Simulation summary

[PBEsol] YIrSi3 in I4mm: theoretical band-gap energy = 0.0 eV
[r2SCANh] wurtzite CdTe, [0001]–[11-20] shear strain: +4.5%: theoretical band-gap energy = 1.6 eV; vs experiment: CdTe (P63mc): band gap = 1.47 eV (film, UV-Vis absorption)